When a neutral Sb antisite on the As site (site 1 of 2) in Ga4PAs2Sb (Pm) (periodic cell with 32 atoms) is calculated with r²SCAN, the calculated widest DOS gap near the Fermi level E_F is 0.287 eV and the calculated energy of the lowest unoccupied state relative to the highest occupied state is 0.287 eV.
We ran HSE on a H atom occupying an O lattice site (3-fold site) in LuSeO3F (P21/m) (substitution level 1/12) and found that its calculated widest DOS gap near the Fermi level E_F is 2.117 eV, its calculated energy of the lowest unoccupied state relative to the highest occupied state is 2.117 eV and its total magnetic moment per cell is 1 Bohr magnetons.
When an As atom occupying an O lattice site in CdI2-type nickel dioxide (substitution level 1/18) is calculated with HLE16 (remark: doubtful: a missing or small moment may come from starting with too little spin, or none), the calculated widest DOS gap near the Fermi level E_F is 0.270 eV and the calculated energy of the lowest unoccupied state relative to the highest occupied state is 0.000 eV.
Experiment gives undoped Bi2Te2S (R-3m) a band gap of 0.22 eV (polycrystal, from the Seebeck coefficient against temperature). When a Sb atom occupying a Bi lattice site (3-fold site) in Bi2Te2S (P-1) (substitution level 1/12) is calculated with r²SCAN, the calculated widest DOS gap near the Fermi level E_F is 0.695 eV and the calculated energy of the lowest unoccupied state relative to the highest occupied state is 0.695 eV.
When a Zn atom occupying a Cd lattice site (site 1 of 2) in CdHgSSe (Pm) (substitution level 1/8) is calculated with r²SCAN+rVV10, the calculated widest DOS gap near the Fermi level E_F is 0.325 eV and the calculated energy of the lowest unoccupied state relative to the highest occupied state is 0.325 eV.
We ran r²SCAN on Te substituting for Ge in pyrite-type GeN2 (Pa-3) (1 in 8) and found that its calculated widest DOS gap near the Fermi level E_F is 1.095 eV and its calculated energy of the lowest unoccupied state relative to the highest occupied state is 1.095 eV.
When an I atom occupying a Se lattice site in Pb5S4Se (I4/m) (substitution level 1/4) is calculated with r²SCAN, the calculated widest DOS gap near the Fermi level E_F is 0.727 eV and the calculated energy of the lowest unoccupied state relative to the highest occupied state is 0.000 eV.
We ran HSE on a Hg atom occupying a Cd lattice site (site 2 of 3) in KLiCd3O4 (Cm) (dopant: Hg, 16.7%) and found that its calculated widest DOS gap near the Fermi level E_F is 1.927 eV and its calculated energy of the lowest unoccupied state relative to the highest occupied state is 1.927 eV.
We ran DFT-LDA on YGaSe2 (R-3m) and found that its calculated widest DOS gap near the Fermi level E_F is 0.431 eV and its calculated energy of the lowest unoccupied state relative to the highest occupied state is 0.431 eV.
When a Ga atom occupying a Sn lattice site (next to 3 Se and 3 Te) in Pb5Sn2Se2Te5 (Cm) (substitution level 1/6) is calculated with HSE, the calculated widest DOS gap near the Fermi level E_F is 0.591 eV and the calculated energy of the lowest unoccupied state relative to the highest occupied state is 0.000 eV.
When Sr2AlGeP (P21/m) is calculated with SCAN+rVV10, the calculated widest DOS gap near the Fermi level E_F is 0.397 eV and the calculated energy of the lowest unoccupied state relative to the highest occupied state is 0.397 eV.
Experiment gives undoped LiTaO3 (R3c) a band gap of 4.7 eV. When a Si atom occupying an O lattice site in LiNbO3-type lithium tantalate (substitution level 1/24) is calculated with r²SCAN0, the calculated widest DOS gap near the Fermi level E_F is 3.091 eV and the calculated energy of the lowest unoccupied state relative to the highest occupied state is 2.025 eV.